Calculated properties

PBE0@PBE run on monoclinic CaC₂-II(010) surface, slab thickness = 8.2 Å finished: calculated bandgap = 4.27 eV
vdW-DF-cx run on HfRhSi (space group P-62m) finished: calculated bandgap = 0.00 eV
PBEsol run on RbAuS(100) surface (space group Cmcm), slab thickness = 6.6 Å finished: calculated bandgap = 1.99 eV
RPBE run on Sr2MgB2O6 (space group C2/m), (100) surface, 3.9 Å film finished: calculated bandgap = 3.07 eV; vs observed: bulk Sr2MgB2O6 (C2/m): optical gap 7.21 eV (single crystal, UV cut-off edge in transmission)
PBE run on K₂PtF₆(101̄0) surface (space group P3̄m1), slab thickness = 15.3 Å finished: calculated bandgap = 2.45 eV
HSE06 run on ordered Ge₀.₇₅Si₀.₂₅(112̄0) surface (space group P3m1), H-terminated 7.9 Å slab finished: calculated bandgap = 2.10 eV
LDA run on AuBr (space group P42/ncm), sheet, 1 layer finished: calculated bandgap = 2.01 eV
PBEsol run on NiAs-type IrSn (space group P63/mmc), (11-20) surface, 6.1 Å film finished: calculated bandgap = 0.00 eV
RPBE run on VSSe (space group P3m1), two-dimensional (2D) nanosheet, number of layers: 2 finished: calculated bandgap = 0.00 eV
HSE06 run on KI, (001)-oriented slab, approximately 10 Å thick, with Rb on the outermost K sites finished: calculated bandgap = 4.95 eV
PBEsol run on GaAl2P2As (space group Imm2), (100) surface, 11.7 Å film finished: calculated bandgap = 1.04 eV
PBE+D2 run on 4H-SnS₂, two-dimensional (2D) nanosheet, number of layers: 3 finished: calculated bandgap = 1.35 eV; vs observed: bulk SnS2 (4-layer polytype, P63mc): band gap 2.22 eV (optical absorption)
PBE run on wurtzite MgTe (space group P63mc), (10-10) surface, 16.0 Å film finished: calculated bandgap = 2.38 eV; vs observed: bulk MgTe (β, wurtzite, P63mc): band gap 3.49 eV (direct)
r2SCAN+rVV10 run on GeBi2Se4 (space group R3m), sheet, 1 layer finished: calculated bandgap = 0.23 eV
HSE06 run on wurtzite AlP(112̄0) surface, slab thickness = 7.8 Å finished: calculated bandgap = 2.67 eV; vs observed: bulk AlP (F-43m): band gap 2.45 eV (300 K)
PBEsol run on NiTi, (010)-oriented slab, approximately 10 Å thick, with Pd on the outermost Ni sites finished: calculated bandgap = 0.00 eV